Q: What does HSE06 give for half-Heusler ScAuSn (F-43m) (-1% uniaxial strain along [001])?
A: The calculated min. direct gap is 1.676 eV.

Q: What does B3LYP give for α-AgGaO₂ (uniaxially strained by -2% along [0001])?
A: The calculated min. direct gap is 4.043 eV.
As measured, unstrained AgGaO2 (β, Pna21) has a band gap of 2.1 eV.

Task: estimate the HSE06 result for hexagonal Mg3 N2 (P6₃/mmc, hexagonal) ((0001) biaxial strain, ε = +2%).
Answer: calculated min. direct gap 2.434 eV
When unstrained Mg3 N2 (Ia-3) is measured, the band gap is 2.8 eV.

Task: estimate the PBE0 result for InGa4Sb5 (R3m) (+2.4% biaxial strain in the (0001) plane, other dimensions held).
Answer: calculated min. direct gap 0.604 eV, strain energy E_s 13.64 meV per atom and avg. in-plane stress (+ = tension) 2.838 GPa